Simulation summary

With r²SCAN, we obtain for aluminum a volume of 15.9 Å³ per atom. Experiment gives it a volume of 16.41 Å³/atom (diffraction).
With PET-MAD-S 1.6 (machine-learned potential), we obtain for WMo2 [P-3m1] (+1% biaxial strain in the (0001) plane) a lowest optical phonon at the zone centre (negative if imaginary) of 156.9 cm⁻¹.
Calculations on an ultrathin sheet of In4Ga2Se5S (+1.5% equibiaxial in-plane strain) with GGA-PBEsol (remark: doubtful) yield an ionization potential of 5.92 eV.
With GGA-PBEsol, we obtain for Cd2SSe [No. 115] (remark: without LO-TO splitting) a highest zone-center phonon frequency of 251 cm⁻¹.
Calculations on GeSi4C5 [No. 156] with PET-OMat-S (machine-learned potential) (remark: without LO-TO splitting) yield a highest zone-center phonon frequency of 903 cm⁻¹.
Calculations on intermetallic NaAu2 [No. 227] (-1.5% (001) biaxial strain, out-of-plane dimension fixed) with GGA-PBE yield a lowest optical phonon at the zone centre (negative if imaginary) of 53.73 cm⁻¹.
Calculations on cerium monoxide [No. 160] (under 9 GPa pressure) with GGA-PBEsol (remark: not the ground state) yield a net magnetic moment of 0.00 μB per atom.
With GGA-PBE, we obtain for scandium niobium silicide (ScNbSi4) [No. 22] a density of states within about 0.2 eV of the Fermi level of 0.351 states/eV per atom.
With PET-OMat-S (machine-learned potential), we obtain for calcium indium silicide (CaIn2Si2) [No. 99] ([001] axis strained by +1.5%, remaining dimensions unchanged) an energy relative to the unstrained cell of 0.954 meV/atom and a uniaxial stress, positive in tension of 0.726 GPa.
Calculations on CsRb3F2Br2 [No. 139] with GGA-PBE (remark: doubtful) yield a hole mass (harmonic mean over directions) of 4.029 m_e.
With PET-OMat-S (machine-learned potential), we obtain for scandium indium aluminum nitride (ScIn3Al2N6) [No. 8] a bulk modulus of 140 GPa.
Calculations on an ultrathin sheet of Sn3S4Se2 (lattice parameters set to Mo3S4Se2 values) with GGA-PBEsol (remark: doubtful) yield a work function of 5.12 eV.
With bond-order (force field), we obtain for wurtzite CdSe [P63mc] (+0.8% biaxial strain in the (0001) plane) a volume of 27.9 Å³ per atom. When unstrained CdSe (P63mc) is measured, the volume is 28.05 Å³/atom (diffraction).
With PBE+U, we obtain for Na2FeO2F [No. 164] a lattice constant a of 3.101 Å and a lattice constant c of 16.42 Å.
With GGA-PBEsol, we obtain for Na3CuO3 [P42/mnm] (-0.75% biaxial strain in the (110) plane) an energy relative to the unstrained cell of 0.762 meV/atom and a mean in-plane stress, positive in tension of -1.023 GPa.
With rev-vdW-DF2, we obtain for a sheet of SnGeSe2 (+2% uniaxial strain along a shortest lattice vector, other dimensions held) (remark: doubtful: the k-points may have missed a band edge, or a crossing of bands) a calculated smallest direct gap of 1.296 eV.
With GGA-PBE, we obtain for intermetallic K3NaHg8 [No. 156] a density of 7.717 g/cm³, a mean distance to the nearest neighbour of 3.308 Å, a lattice constant a of 6.466 Å, a lattice constant c of 10.37 Å and a mean distance from the Hg site to its first shell of neighbours of 3.480 Å.
Calculations on LiHTaNbO6 [R3] with PW91 yield a hole mass (harmonic mean over directions) of 1.726 m_e.
With GGA-PBEsol, we obtain for iron aluminum hydride (Fe3AlH) [No. 221] a bulk modulus of 201 GPa.
With DFT-LDA, we obtain for HfNb2CN2 [No. 107] (lattice parameters set to HfZr2CN2 values) a calculated band gap of 0.00 eV.
Calculations on PdPt2 [P63/mmc] with GGA-PBEsol yield a volume of 15.1 Å³ per atom.
Calculations on NbTaCSi [No. 160] (under 10 GPa pressure) with GGA-PBEsol yield a volume of 13.3 Å³ per atom.
With r²SCAN, we obtain for In2AlAsSb2 [No. 44] (biaxially strained by +2.4% in the (100) plane) a longest distance from Al to its first shell of neighbours of 2.712 Å and a strain normal to the (100) plane of -1.385 %.
With GGA-PBE, we obtain for iron [No. 229] a density of states within about 0.2 eV of the Fermi level of 0.872 states/eV per atom, a mean Fermi velocity of 4.484 10⁵ m/s, a spin polarisation near the Fermi level of 45.35 % and a largest spin moment on one atom of 2.083 μB. In experiments on Fe (Im-3m), the ordered moment is 2.2 μB (for Fe, polarized neutron diffraction).
With GGA-PBEsol, we obtain for B2 LaHg (remark: without LO-TO splitting) a highest zone-center phonon frequency of 79 cm⁻¹.
With MACE-MPA-0 (machine-learned potential), we obtain for chromium molybdenum nitride (CrMoN2) [No. 164] (biaxially strained by -1.5% in the (11-20) plane) a volume of 9.1 Å³ per atom.
With GGA-PBE, we obtain for Cs2ClBr [No. 123] a formation energy of -1.91 eV per atom.
With GGA-PBE, we obtain for fcc ruthenium a density of states within about 0.2 eV of the Fermi level of 1.056 states/eV per atom, a mean Fermi velocity of 6.942 10⁵ m/s, a shear modulus (Hill average) of 188.3 GPa, a Young's modulus (Hill average) of 471.5 GPa, a Poisson's ratio (Hill average) of 0.252 and a longitudinal speed of sound in a polycrystal of 6.858 km/s. When Ru (P63/mmc) is measured, the shear modulus is 172.7 GPa. When Ru (cph, P63/mmc) is measured, the Young's modulus is 417 GPa. When Ru (hcp, P63/mmc) is measured, the Poisson's ratio is 0.25 (298 K, annealed) and the longitudinal speed of sound is 6534 m/s, or 6.534 km/s.
Calculations on CdZnSSe [No. 156] ([0001], [11-20] shear strain component = +2.25%) with GGA-PBE yield a calculated band gap of 0.57 eV. In the lab, Cd0.5Zn0.5S0.5Se0.5 (wurtzite, P63mc) shows a band gap of 2.45 eV (film, 300 K, optical transmission).
With PBE+U, we obtain for potassium erbium manganese oxide (KErMnO4) [No. 129] a volume of 13.1 Å³ per atom.
With WC, we obtain for Ta [Im-3m] a volume of 17.8 Å³ per atom. Measurements on it find a volume of 18.06 Å³/atom (diffraction).
With DFT-LDA, we obtain for tantalum niobium phosphide (TaNb3P4) [No. 5] (biaxially strained by +3% in the (010) plane) a calculated band gap of 0.00 eV.